First-principles data

Experiment gives unstrained ZnO (P63mc) a highest zone-centre phonon of 551.7 cm⁻¹ (single crystal, 10 K, inelastic neutron scattering). When body-centered tetragonal ZnO (uniaxial strain ∥ [001]: +2%, transverse dimensions constant) is calculated with RPBE (remark: without LO-TO splitting), the highest-frequency Γ mode without LO–TO splitting is 525 1/cm. When Li$_2$SiO$_3$ in Cmc2$_1$ is calculated with r2SCAN meta-GGA (remark: without LO-TO splitting), the highest-frequency Γ mode without LO–TO splitting is 1036 1/cm. When PtAl in Pm$\bar{3}$m (in the CoAl lattice) is calculated with MACE-MPA-0 (machine-learned potential) (remark: without LO-TO splitting), the highest-frequency Γ mode without LO–TO splitting is 379 1/cm. We ran AM05 on a 2D form of C (remark: without LO-TO splitting) and found that its highest-frequency Γ mode without LO–TO splitting is 1588 1/cm. In the lab, unstrained SiO2 (P3221) shows a highest zone-centre phonon of 1157 cm⁻¹ (1.5 K, infrared reflectivity fit). When α-quartz SiO$_2$ in P3$_2$21 (-1.5% biaxial strain in (0001), no Poisson relaxation) is calculated with DFT (PBE) (remark: without LO-TO splitting), the highest-frequency Γ mode without LO–TO splitting is 1132 1/cm. Measurements on unstrained BAs (zinc blende, F-43m) find a highest zone-centre phonon of 697.7 cm⁻¹ (single crystal, Raman spectroscopy). We ran PET-OMat-S (machine-learned potential) on cubic BAs (-2.4% biaxial strain in (001), no Poisson relaxation) (remark: without LO-TO splitting) and found that its highest-frequency Γ mode without LO–TO splitting is 719 1/cm. When Ta$_6$ZrSiC$_4$ in P$\bar{6}$m2 is calculated with MACE-MPA-0 (machine-learned potential) (remark: without LO-TO splitting), the highest-frequency Γ mode without LO–TO splitting is 565 1/cm. We ran MACE-MPA-0 (machine-learned potential) on Pd3Co3GeSi2 in P-6 (remark: without LO-TO splitting) and found that its highest-frequency Γ mode without LO–TO splitting is 353 1/cm.